DFT results

* YScBN3 (space group No. 107): PET-OMAD-S (machine-learned potential) (remark: without LO-TO splitting) highest phonon wavenumber at q = 0 (without LO–TO splitting) 1067 cm⁻¹
* AuBeSb (space group No. 186): DFT-PBE density of electronic states g(E) within roughly 0.2 eV on either side of the Fermi level 0.133 states/eV per atom
* In2Al3NP4 (space group R3m): GFN1-xTB (tight binding) bulk elastic modulus 68 GPa
* FeAs2 (space group Pnnm): DFT-PBEsol Debye characteristic temperature from elastic data 534.5 K; vs lab value: Debye temperature 510 K (single crystal, calorimetric, specific heat)
* ZrGeSi2O8 (space group I-4), -0.75% biaxial strain in the (001) plane: DFT-PBEsol (remark: doubtful) hole conductivity effective mass (directional harmonic mean) 1.319 m_e
* MoSSe (space group No. 187): GW (G₀W₀@PBE) (remark: doubtful) computed bandgap energy 0.20 eV; vs lab value: MoSSe (Janus 1H monolayer, P3m1): optical gap 1.75 eV (monolayer, 77 K, photoluminescence)
* Hf3ZrS8 (space group C2/m): rev-vdW-DF2 (remark: doubtful) CBM effective mass 0.56 m_e
* Ba2AlTaO6 (space group No. 123): MACE-MPA-0 (machine-learned potential) c44 115.6 GPa, VRH Poisson's ratio 0.233, longitudinal wave speed c_L in a polycrystal 6.208 km/s, aggregate shear-wave velocity V_S 3.666 km/s, Debye characteristic temperature from elastic data 509.2 K
* Zn3Bi2S2Cl8 (space group C2/m): DFT-PBEsol E_form -0.89 eV atom⁻¹
* Al3P2As (space group No. 44): DFT-PBEsol (remark: without LO-TO splitting) highest phonon wavenumber at q = 0 (without LO–TO splitting) 431 cm⁻¹
* K4NaCl5 (space group No. 139), at 4 GPa: PBE0 computed bandgap energy 7.50 eV
* MnFeCo3Ni3 (space group No. 115): DFT-PBE density of electronic states g(E) within roughly 0.2 eV on either side of the Fermi level 1.091 states/eV per atom, DOS spin polarization near E_F -24.56 %, largest atomic spin magnetic moment 2.896 μ_B
* ZrTiO4 (space group No. 13), -1% biaxial strain in the (010) plane: BLYP (remark: doubtful) hole conductivity effective mass (directional harmonic mean) 1.604 m_e
* Cu3Ag3Sn2 (space group No. 99), at 5 GPa: DFT-PBE mean atomic volume 16.5 A^3/atom
* RhPt3O8 (space group No. 10): DFT-PBE E_form -0.55 eV atom⁻¹
* Nb2MoRu9 (space group P4/mmm): TPSS density of electronic states g(E) within roughly 0.4 eV on either side of the Fermi level 1.030 states/eV per atom
* CaW6O18 (space group No. 191): DFT-PBEsol E_form -2.29 eV atom⁻¹
* VSnS4 (space group No. 65): DFT-PBEsol maximum distance from S to its first-shell neighbors 2.881 angstrom
* ZnGePAs (space group No. 24), -2% uniaxial strain along [010]: GLLB-SC computed direct band gap 1.019 eV
* Ga2AlInAsBi3 (space group No. 8), +2% uniaxial strain along [010]: DFT-PBEsol (remark: doubtful) density of electronic states g(E) within roughly 0.2 eV on either side of the Fermi level 0.072 states/eV per atom
* W4GaS8 (space group F-43m), +1.5% biaxial strain in the (001) plane: GFN1-xTB (tight binding) mean atomic volume 18.1 A^3/atom
* PbAl2HfO6 (space group No. 44): SCAN hole conductivity effective mass (directional harmonic mean) 1.299 m_e
* HfSSe, two-dimensional crystal: PET-OMat-S (machine-learned potential) mean 2D Young's modulus 69.06 N/m
* Y2InGaO6 (space group No. 187), +0.5% biaxial strain in the (10-10) plane: DFT-PBEsol hole conductivity effective mass (directional harmonic mean) 1.164 m_e, E_strain 0.389 meV atom⁻¹, avg. in-plane stress (+ = tension) 1.122 GPa
* SiGe (space group No. 160): GFN1-xTB (tight binding) mean atomic volume 23.1 A^3/atom
* ZrMoN2 (space group No. 164), +2% uniaxial strain along [1-100]: DFT-PBE mean atomic volume 11.3 A^3/atom
* TaReS2Te2 (space group P3m1), +1.5% biaxial strain in the (0001) plane: PBE+D3(BJ) mean atomic volume 21.3 A^3/atom
* Mg2C2O3Te3 (space group No. 5): DFT-PBE mean atomic volume 24.3 A^3/atom
* Mn6SiSnC2 (space group No. 123): DFT (r2SCAN) density of electronic states g(E) within roughly 0.2 eV on either side of the Fermi level 0.791 states/eV per atom, DOS spin polarization near E_F -34.64 %, largest atomic spin magnetic moment 2.675 μ_B
* Cd3Se2Te (space group No. 186): PET-OMAD-S+D3(BJ) (machine-learned potential) E_form -0.39 eV atom⁻¹
* Ga3P2As (space group P3m1), +5.4% shear strain between [1-100] and [0001]: DFT-PBEsol CBM effective mass 0.17 m_e
* Na7Mn5O12 (space group C2): DFT (r2SCAN) magnetic moment per atom 0.75 μB per atom